At the non-SCC DFTB (tight binding) level, carbon in R-3, #148 shows a shear modulus (Hill average) of 417.8 GPa, a Young's modulus (Hill average) of 895.3 GPa, an elastic constant C11 of 975.4 GPa, an elastic constant C12 of 39.24 GPa and an elastic constant C13 of 76.88 GPa. Measurements on C (diamond, Fd-3m) find a shear modulus of 535 GPa and a Young's modulus of 1200 GPa (approximate value). According to revPBE, indium(II) telluride in P63/mmc, #194 (remark: doubtful: it includes the strain energy of another functional's geometry) has a formation energy of -0.2 eV/atom. In experiments on InTe (I4/mcm), the formation enthalpy is -17.2 kcal/mol, or -0.373 eV/atom (298 K). At the DFT (LDA) level, SrMnIn2 in I4/mmm, #139 (remark: not the ground state) shows a magnetic moment of 0.9 μB/atom. At the DFT-PBE level, magnesium cobaltite in Pmmn, #59 shows a volume of 10 Å³/atom. According to PBE+D3(BJ), Sn2PtS6 in P-3m1, #164 has a calculated smallest direct gap of 1.471 eV. At the SevenNet-l3i5 (machine-learned potential) level, Lu2Ge2O5 in P-3m1, #164 (remark: doubtful: it includes the strain energy of another functional's geometry) shows a formation energy of -2.2 eV/atom. At the DFT-PBE level, Ge2N2O in Imm2, #44 (uniaxial strain ε = +1.5% along [010]) shows a hole mass (harmonic mean over directions) of 1.357 m_e, an energy relative to the unstrained cell of 1.412 meV/atom and a uniaxial stress, positive in tension of 2.189 GPa. According to DFT-PBE, Fe5Co3 in Cmmm, #65 (biaxial ε∥ = +1.5%, (001) plane) has a lattice constant a of 2.873 Å, a lattice constant b of 4.097 Å, a lattice constant c of 15.88 Å, a density of 8.102 g/cm³, a mean distance to the nearest neighbour of 2.444 Å and a shortest distance from Fe to its first shell of neighbours of 2.443 Å. At the DFT (LDA) level, HfSnSSe3 in P3m1 (+2% biaxial strain in the (0001) plane, other dimensions held) shows a hole mass (harmonic mean over directions) of 0.287 m_e. At the PBEsol+D3(BJ) level, 2H-stannic sulfide in P-3m1, #164 ((0001) plane strained biaxially by +3%, remaining dimensions unchanged) (remark: without LO-TO splitting) shows a highest zone-center phonon of 316 cm-1. In the lab, unstrained SnS2 (P-3m1) shows a highest zone-centre phonon of 339 cm⁻¹ (single crystal, room-temperature far-infrared reflectivity). According to DFT-PBEsol, Ba2Mn3As2O2 in I-4m2, #119 has a volume of 18 Å³/atom. According to GFN1-xTB (tight binding), AlGaP2 in P-4m2, #115 has a lowest optical phonon at the zone centre (negative if imaginary) of 106.0 cm⁻¹. At the DFT-PBE level, TiBiLa2O6 in R3, #146 (remark: doubtful: it includes the strain energy of another functional's geometry) shows a formation energy of -2.7 eV/atom. According to LAK, Ta2MnFe in P4/mmm (remark: doubtful: it includes the strain energy of another functional's geometry) has a formation energy of 0.1 eV/atom. At the DFT-PBEsol level, Sn2PbSi in P3m1, #156 (in the Sn2GeSi lattice) shows a calculated band gap of 0.0 eV. At the DFT-PBEsol level, Mg3Zn2O5 in R-3m, #166 (+3.38% [1-100]/[11-20] shear strain) shows a mean distance to the nearest neighbour of 2.094 Å, a shortest distance from Mg to its first shell of neighbours of 2.083 Å and a longest distance from Mg to its first shell of neighbours of 2.139 Å. According to DFT-PBE, ZrCo3B2 in R-3m, #166 has a calculated gap between filled and empty bands at the mesh's k-points, which can be wider than the band gap (0 if under 0.1 eV) of 0.00 eV. According to DFT-HSE06, trigonal tellurium (+3% [1-100]/[0001] shear strain) has a calculated smallest direct gap of 0.284 eV. In experiments on unstrained Te (P3121), the band gap is 0.33 eV (0 K). At the DFT-HSE06 level, Tl2ClI in Amm2 (-4.5% uniaxial strain along [100]) shows a calculated band gap of 2.3 eV. According to DFT (LDA), PdTe2 in P-3m1 (at 3 GPa) (remark: doubtful) has a mean Fermi velocity of 6.604 10⁵ m/s. At the DFT-r2SCAN level, CsBiF4 in R-3m, #166 shows a volume of 20 Å³/atom. According to GFN1-xTB (tight binding), W3MoSe7Te in Cm, #8 has a lowest optical phonon at the zone centre (negative if imaginary) of 30.53 cm⁻¹. At the DFT (LDA) level, YAlN2 in P3m1, #156 (remark: doubtful: it includes the strain energy of another functional's geometry) shows a formation energy of -1.6 eV/atom. At the rev-vdW-DF2 level, Hf3ZrO8 in Amm2 (+1.5% biaxial strain in the (010) plane, other dimensions held) shows a calculated band gap of 4.5 eV. According to DFT-PBEsol, In2GaAlSb4 in Pmm2, #25 ((001) plane strained biaxially by +2%, remaining dimensions unchanged) has a calculated band gap of 0.0 eV. According to DFT-r2SCAN, rock-salt titanium(III) nitride has a density of states within about 0.2 eV of the Fermi level of 0.409 states/eV per atom and a mean Fermi velocity of 7.289 10⁵ m/s. According to rev-vdW-DF2, tungstyl chloride in Pmc21, #26 (ε = -3% along [100], all other strain components zero) has an energy relative to the unstrained cell of 2.780 meV/atom and a uniaxial stress, positive in tension of -1.129 GPa. According to MEAM (force field), MnFe3Ni4 in P2/m, #10 ((001) plane strained biaxially by +1.5%, remaining dimensions unchanged) has an energy relative to the unstrained cell of 6.246 meV/atom and a mean in-plane stress, positive in tension of 5.536 GPa. At the PW91 level, NiMo in P4/mmm, #123 shows a calculated band gap of 0.0 eV. According to DFT-PBEsol, In2Ga3P2As3 in Imm2, #44 has a volume of 24 Å³/atom. According to LDA+U, rutile titanium(IV) oxide (biaxial ε∥ = +1.2%, (100) plane) has a calculated band gap of 2.0 eV. When unstrained TiO2 (rutile, P42/mnm) is measured, the band gap is 3.0 eV. At the DFT-PBEsol level, GeSnSSe in R3m (at 4 GPa) (remark: doubtful: the gap is so narrow that the bands may be crossed or inverted) shows a calculated band gap of 0.1 eV.